Computed values

DFT-r2SCAN gives monoclinic C₃Si₅ [Pm, monoclinic] a volume of 12.5 Å3/atom. PBE+D3(BJ) gives hexagonal Al₂SeS [P6̄m2, hexagonal] (+2.25% biaxial strain parallel to (0001)) a volume of 23.6 Å3/atom. SevenNet-0 (machine-learned potential) predicts that Sb5GaN4As2 [P31m] has a volume of 21.5 Å3/atom. PET-OMat-S (machine-learned potential) gives cubic AgCu₂Pt intermetallic [F4̄3m, cubic] (at a pressure of 6 GPa) a volume of 14.0 Å3/atom. DFT-PBE gives LiTe2O6 [Fd-3m] a volume of 15.9 Å3/atom. DFT-PBEsol gives tetragonal Sr₂TiN₂F₂ [I4/mmm, tetragonal] a volume of 14.6 Å3/atom. vdW-DF2 predicts that Mg2Zn3O5 [R3m] (at 6 GPa) has a volume of 12.3 Å3/atom. rVV10 gives orthorhombic InB₂N₃ [Fmm2, orthorhombic] a volume of 11.3 Å3/atom. DFT-r2SCAN predicts that InAl4Sb5 [Cm] has a volume of 30.6 Å3/atom. DFT-PBEsol gives hexagonal magnesium cobalt arsenide Mg₅Co₉As₇ [P6̄, hexagonal] a volume of 13.6 Å3/atom. DFT-PBE predicts that monoclinic scandium gallium aluminum nitride Sc₂GaAlN₄ [Cm, monoclinic] (-1.5% biaxial strain parallel to (001)) has a volume of 10.3 Å3/atom. DFT-PBEsol gives tetragonal ScGe₂NbO₈ [I4̄, tetragonal] (uniaxial strain ε = +2% along [001]) a volume of 10.1 Å3/atom. DFT-PBEsol predicts that SrCaTi2O6 [I-42m] (+0.8% biaxial strain in the (001) plane) has a volume of 11.6 Å3/atom. PBE+D3(BJ) predicts that BiSbSe2I2 [Pmn21] (-2.25% biaxial strain in the (010) plane) has a volume of 30.4 Å3/atom. vdW-DF-C09 predicts that trigonal indium gallium zirconium selenide In₇GaZrSe₇ [P3m1, trigonal] has a volume of 27.8 Å3/atom. PBE+D3 gives Ca [Im-3m] a volume of 44.2 Å3/atom. When Ca (Fm-3m) is measured, the volume is 43.63 Å³/atom (299 K, diffraction).